half-Heusler ZrNiBi
functional: DFT-r2SCAN
a-axis length: 6.240 Å

antiferroelectric potassium cyanide
functional: DFT-HSE06
a-axis length: 4.234 Å
lattice parameter b: 6.177 Å
c-axis lattice parameter: 5.308 Å
measured: a = 4.2 Å (neutron diffraction, on the paper's own axes)

Ga$_2$AlSb$_3$ (Cm), Si dopant on an Al site (site 2 of 2), 16.7% Si doping
functional: DFT-r2SCAN
a-axis length: 19.01 Å
lattice parameter b: 4.350 Å
c-axis lattice parameter: 8.721 Å
average nearest-neighbor distance at the 4-coordinate dopant site: 2.638 Å
change in cell volume per atom: 0.497 %

WPtNi$_2$ (I$\bar{4}$m2)
functional: DFT-r2SCAN
a-axis length: 3.653 Å
c-axis lattice parameter: 7.703 Å
theoretical density: 16.03 g/cm^3
average nearest-neighbor distance: 2.583 Å
minimum atomic pair distance r$_{min}$: 2.583 Å

IrRhZnAl (F$\bar{4}$3m), Ag dopant on a Rh site, 1 of 8 replaced
functional: DFT-r2SCAN
a-axis length: 5.992 Å
average nearest-neighbor distance at the 8-coordinate dopant site: 2.652 Å
change in cell volume per atom: 0.869 %

Ag$_3$Ni$_3$TeO$_8$ (C2/m)
functional: DFT-r2SCAN
a-axis length: 10.35 Å
lattice parameter b: 6.021 Å
c-axis lattice parameter: 7.245 Å

Ca$_5$InGa$_2$ (Fmmm)
functional: DFT-r2SCAN
a-axis length: 11.40 Å
lattice parameter b: 11.40 Å
c-axis lattice parameter: 14.97 Å

TiPd (P4/mmm)
functional: DFT-r2SCAN
a-axis length: 2.818 Å
c-axis lattice parameter: 3.852 Å

TaAlF$_5$ (C2/m)
functional: DFT-r2SCAN
remark: doubtful: a label or description may not fit the structure that was computed
a-axis length: 7.711 Å
c-axis lattice parameter: 3.642 Å

MgZn$_4$O$_5$ (Immm), Ni dopant on a Zn site (site 2 of 2), 1 of 20 replaced
functional: DFT-HSE06
a-axis length: 3.012 Å
lattice parameter b: 4.256 Å
c-axis lattice parameter: 15.04 Å
average nearest-neighbor distance at the 6-coordinate dopant site: 2.115 Å
change in cell volume per atom: -0.270 %

Ba$_2$IrBiN (P4/mmm), Ru dopant on an Ir site, 1 of 6 replaced
functional: DFT-r2SCAN
a-axis length: 6.158 Å
c-axis lattice parameter: 3.730 Å
average nearest-neighbor distance at the 2-coordinate dopant site: 1.871 Å
change in cell volume per atom: -0.162 %

ScZrRh$_2$ (P4/mmm)
functional: DFT-r2SCAN
a-axis length: 4.632 Å
c-axis lattice parameter: 3.200 Å